Simulation summary

We ran PBE on FeIrP (space group Amm2, No. 38) (-3% (001) biaxial strain) and found that its largest single-site spin moment (m_max) is 2.367 μB, its strain energy is 17.49 meV atom⁻¹ and its mean in-plane normal stress in the tension-positive convention is -7.300 GPa.

When Mo (under 3 GPa pressure) is calculated with revPBE, the electronic density of states near the Fermi level (within about 0.2 eV) is 0.628 states/eV per atom, the Fermi-surface average of v_F is 7.893 10⁵ m/s, the Drude plasma energy ħω_p averaged over directions is 8.636 eV and the direction-averaged ρλ is 6.012 10⁻¹⁶ Ω m². Experiment gives Mo (Im-3m) a product of resistivity and mean free path of 6.2 10⁻¹⁶ Ω m² (film, 295 K, by Fuchs' model, Fuchs-Sondheimer fit of resistivity against thickness). Experiment gives Mo (Im-3m) at ambient pressure a plasma energy of 7.2 eV (295 K, Drude fit).

We ran BLYP on AlF3 (space group Pm-3m) and found that its bulk modulus B is 104 GPa. In experiments on AlF3 (R-3c), the bulk modulus is 53.06 GPa (powder, 295 K, diamond-anvil X-ray diffraction).

We ran HSE06 on Sb4S3Se3 (space group Pm) and found that its theoretical lowest direct bandgap is 1.530 eV. Experimentally, Sb4S3Se3 (alloy, Pnma) has a band gap of 1.33 eV (nanostructure, optical absorption).

We ran PBE on ordered Ga1.5Al0.5O3 (space group Cm, No. 8) and found that its harmonic average of the effective mass of holes over crystal directions is 4.032 mₑ.

When ilmenite-type NaBiO3 (under 4.5 GPa pressure) is calculated with PBE, the V/N is 14 Å³/atom. As measured, NaBiO3 (R-3) at ambient pressure has a volume of 14.31 Å³/atom (diffraction).

We ran LDA on ordered Hf0.5Ti0.5O2 (space group P4/mmm, No. 123) and found that its lowest zone-centre optic mode frequency (negative when imaginary) is -313.2 cm⁻¹, its direction-averaged optical dielectric constant is 7.690 and its isotropically averaged refractive index n(λ → ∞) is 2.773. In experiments on Hf0.5Ti0.5O2 (orthorhombic, Pbcn), the refractive index is 2.2 (film, at 550 nm, annealed, XPS Hf:Ti 0.38:0.62).

We ran PBE on RuCoNiAl3 (space group P4mm, No. 99) and found that its electronic density of states near the Fermi level (within about 0.2 eV) is 0.414 states/eV per atom, its Drude plasma energy ħω_p averaged over directions is 3.965 eV, its unscreened plasma energy in the basal plane is 4.247 eV, its intraband plasma frequency ω_p (E ∥ c) is 3.329 eV, its direction-averaged ρλ is 15.99 10⁻¹⁶ Ω m² and its resistivity–mean free path product in the basal plane is 13.30 10⁻¹⁶ Ω m².